Calculated properties

Formula, Symmetry, Case, Functional, Remark, Result, experiment
GaAlN2, P3m1, -, PBEsol, -, direction-averaged hole mass mh (harmonic mean) 0.672 m₀, -
YAlN2, I41/amd, -, PBE, -, lowest zone-center optical phonon frequency (negative if imaginary) -294.9 cm⁻¹, -
CaZrPd4Bi2, R-3m, at 2 GPa, PBEsol, -, density of states within about 0.2 eV of the Fermi energy 0.258 states/eV per atom, -
Mg2Pb2TeSe3, R3m, -, PET-OMat-S (machine-learned potential), -, E_form -0.71 eV per atom, -
Cu2TlTe2, I4/mmm, (001)-plane biaxial strain: -0.5%, PBE, -, cell volume per atom 25.4 A^3/atom, -
Pb2SnTiO6, P4mm, -, PBEsol, -, density ρ 8.534 g cm⁻³; average nearest-neighbour interatomic distance 2.049 Å; lattice parameter a 5.619 Å; c 4.172 Å; average distance from the Sn site to its 6 nearest neighbors 2.066 Å, -
TaRuCoAl, P4mm, -, LDA, -, density of states within about 0.2 eV of the Fermi energy 0.570 states/eV per atom; mean Fermi velocity ⟨vF⟩ 3.333 10⁵ m/s, -
AlB5N6, R32, (0001)-plane biaxial strain: +2%, revPBE+D3(BJ), -, direction-averaged hole mass mh (harmonic mean) 1.019 m₀, -
Cd2SeS, P-4m2, uniaxially strained by -1% along [100], PBEsol, without LO-TO splitting, maximum zone-center phonon frequency (no LO-TO splitting) 252 cm⁻¹, -
Hf2ZrSSe5, P3m1, "+1.6% equibiaxial strain in (0001), other strain components zero", MACE-MPA-0+D3(BJ) (machine-learned potential), -, lowest zone-center optical phonon frequency (negative if imaginary) 16.33 cm⁻¹, -
6H-silicon carbide, P63mc, initialized in the P63mc phase, non-SCC DFTB (tight binding), -, Hill shear modulus 186.4 GPa; VRH Young's modulus 425.4 GPa; C11 461.4 GPa; C12 83.73 GPa; C13 47.87 GPa; C33 495.3 GPa, "shear modulus = 194 GPa (6H, ceramic, representative of fully dense polycrystal), Young's modulus = 401 GPa (6H, ceramic, sintered with 0.6 wt% B and 2 wt% C, 1.9% porosity, 96% 6H, flexure with strain gages), C11 = 500 GPa (6H, 300 K, ultrasonic resonance), C12 = 95 GPa (6H, single crystal), C13 = 52 GPa (6-layer polytype, single crystal, 300 K), C33 = 565 GPa (6H, single crystal)"
Zr4MnP, P4/mcc, -, PBE, -, cell volume per atom 19.0 A^3/atom, -
BaPb2Ti3O9, Cmmm, -, revPBE, -, theoretical Eg^dir 1.872 eV, -
BaSnO3 (barium stannate), P63/mmc, -, PET-OMat-S (machine-learned potential), -, cell volume per atom 17.1 A^3/atom, BaSnO3 (Pm-3m): volume = 13.87 Å³/atom (diffraction)
CoP (cobalt monophosphide), P63/mmc, -, PET-OMat-S (machine-learned potential), -, cell volume per atom 12.0 A^3/atom, CoP (Pnma): volume = 11.66 Å³/atom (diffraction)
RuAsN, Pmn21, -, PET-OMat-S (machine-learned potential), without LO-TO splitting, maximum zone-center phonon frequency (no LO-TO splitting) 597 cm⁻¹, -